DFT results

Compound; Space group; System; Theory; Remark; Result; expt.
TlGaBi2; P-4m2; -; vdW-DF-cx; doubtful; incompressibility 43 GPa; -
VAsCl; Amm2; -1.5% biaxial strain in the (100) plane; vdW-DF; doubtful; largest local magnetic moment (spin contribution) 1.167 μB; -
ZnP4; P41212; +1.2% uniaxial strain along [100]; GGA-PBEsol; -; "unit cell dimension c 14.36 angstrom; mass per unit volume 3.525 g/cm3; mean nearest-neighbour distance 2.246 angstrom; shortest Zn nearest-neighbour distance 2.499 angstrom; longest Zn bond length in the first coordination shell 2.740 angstrom; strain averaged over the two transverse directions -0.333 %"; unstrained ZnP4 (P41212): a = 5.015, c = 14.54 Å
zinc-blende GaAs; -; -; GGA-PBE; -; mean atomic volume 23.8 A^3/atom; volume 22.59 Å³/atom (diffraction)
high quartz (SiO2); -; -; Vashishta (force field); -; mean atomic volume 13.3 A^3/atom; volume 13.23 Å³/atom (diffraction)
SnO; Pmn21; -1.2% biaxial strain in the (010) plane; rVV10; -; "longest O bond length in the first coordination shell 2.186 angstrom; perpendicular strain ε⊥ along the (010) normal 0.602 %"; -
Zn2SnGeO6; R3; +2.25% biaxial strain in the (0001) plane; HSE06@PBE; -; calculated smallest direct gap 3.457 eV; -
TaVC; P3m1; -; WC; -; calculated Eg 0.00 eV; -
ordered Ge0.75Si0.25O2; P2; +4.5% uniaxial strain along [100]; GGA-PBE; -; "energy difference ΔE with respect to the unstrained lattice 16.47 meV per atom; uniaxial tensile stress (negative in compression) 13.27 GPa"; -
TaSi5C6; P3m1; -; PET-OMat-S (machine-learned potential); without LO-TO splitting; highest phonon wavenumber at q = 0 (without LO–TO splitting) 857 cm^-1; -
CoPt2Ni; P3m1; -; LDA; -; "density of electronic states g(E) within roughly 0.2 eV on either side of the Fermi level 1.184 states/eV per atom; average band velocity magnitude at EF 3.156 10⁵ m/s; spin polarisation of the electronic states near the Fermi level -64.07 %; largest local magnetic moment (spin contribution) 1.879 μB"; -
ordered GaP0.5As0.5; Cm; -2% biaxial strain in the (100) plane; LDA; -; mean atomic volume 20.6 A^3/atom; -